| Crystal | Space group | System | Functional | Remark | Result | lab value |
|---|---|---|---|---|---|---|
| Hf2ZrTiN4 | Pmmm | - | SevenNet-l3i5 (machine-learned potential) | - | enthalpy of formation -1.74 eV/atom | - |
| ScGaTe3 | Cmc2_1 | - | BEEF-vdW | - | volume per atom 33.8 Å3/atom | - |
| ReRh2 | Cmcm | -2% biaxial strain in the (010) plane | BEEF-vdW | - | near-Fermi-level density of states (DOS, window half-width ≈ 0.2 eV) 0.661 states/eV per atom; energy difference ΔE with respect to the unstrained lattice 22.98 meV atom⁻¹; average in-plane normal stress (+ tensile, − compressive) -13.11 GPa | - |
| CaNiAsN | P4/nmm | - | HSE06 | - | calculated band gap E_g 0.00 eV | - |
| RbAuF6 | R-3 | - | r2SCAN | - | a 7.623 Å; lattice parameter c 7.559 Å; theoretical density 5.190 g/cm³; mean distance to the closest neighbouring atom 2.042 Å | a = 7.638 Å (powder X-ray diffraction) |
| Ba2Zn2OSe2F2 | I4/mmm | - | SevenNet-l3i5 (machine-learned potential) | - | enthalpy of formation -2.13 eV/atom | - |
| HfTi2GeC4 | P3m1 | - | BEEF-vdW | - | calculated minimum direct band gap 1.033 eV | - |
| Be2Ge2P3Bi | C2 | - | PBEsol | - | volume per atom 19.4 Å3/atom | - |
| CaGe3S4 | Pm | (010) plane strained biaxially by -1.2% | r²SCANh | - | calculated minimum direct band gap 1.037 eV | - |
| NiSi2 | Fm-3m | +3.6% biaxial strain in the (111) plane, other dimensions held | HSE06 | - | calculated band gap E_g 0.00 eV | - |
| sphalerite (ZnS) | - | +1% (111) biaxial strain, out-of-plane dimension fixed | LDA | - | energy difference ΔE with respect to the unstrained lattice 2.376 meV atom⁻¹; average in-plane normal stress (+ tensile, − compressive) 1.959 GPa | - |
| Mg2CdZn3S6 | P3m1 | - | mTASK | - | m_e* 0.28 m₀ | - |
| NiV | Pm-3m | with the lattice vectors of MoV | HSE06 | - | near-Fermi-level density of states (DOS, window half-width ≈ 0.2 eV) 0.428 states/eV per atom; spin polarization P close to the Fermi level 99.28 %; largest local magnetic moment (spin contribution) 1.875 μ_B | - |
| Sc2SbP | P6_3/mmc | - | PET-OMAD-S (machine-learned potential) | - | incompressibility 82 GPa | - |
| Ca5VO6 | C2/m | under uniaxial strain of -1% in the [010] direction | PBEsol | not the ground state | largest local magnetic moment (spin contribution) 2.241 μ_B; energy difference ΔE with respect to the unstrained lattice 0.788 meV atom⁻¹; stress along the uniaxial loading direction (positive for tension) -1.998 GPa | - |
| LiCa4P3N6 | Im-3m | with the lattice vectors of LiCa4B3N6 | r2SCAN | - | near-Fermi-level density of states (DOS, window half-width ≈ 0.4 eV) 0.388 states/eV per atom | - |
| AlInTeS5 | P1 | - | TM | - | m_e* 0.76 m₀ | - |
| Ba2MgF6 | P-3m1 | - | r²SCAN+D4 | - | m_e* 0.85 m₀ | - |
| Ni4Mn3Cu | Fmm2 | - | AM05 | doubtful: it includes the strain energy of another functional's geometry | energy relative to the composition-weighted average of NiCu and NiMn in their Pmmn forms 150.2 meV atom⁻¹ | - |
| Zr2FeIn | P4/mmm | - | PBEsol | - | lowest ω_opt(Γ) (< 0 if imaginary) 80.62 cm^-1 | - |
| CoSi2 | I4/mcm | - | SevenNet-0 (machine-learned potential) | - | volume per atom 12.3 Å3/atom | CoSi2 (Fm-3m): volume = 12.87 Å³/atom (diffraction) |
| Zn2PN3 | Cmc21 | +2% biaxial strain in the (010) plane, other dimensions held | r²SCAN+D4 | - | average electronic part of the relative permittivity 5.103; mean long-wavelength refractive index 2.259 | - |
| fluorite-type SrCl2 | Fm-3m | - | PBEsol | - | a 6.914 Å; theoretical density 3.185 g/cm³; mean distance to the closest neighbouring atom 2.994 Å; average bond length from Sr to its 8 closest atoms 2.994 Å | a = 6.977 Å (fluorite type), density = 3.05 g/cm³ (cubic) |
| GaAl5N5P | P3m1 | +3% biaxial strain in the (0001) plane, other dimensions held | PBEsol | - | mean distance to the closest neighbouring atom 1.966 Å; minimum first-shell coordination distance d_min of P 2.224 Å; longest P bond length in the first coordination shell 2.428 Å | - |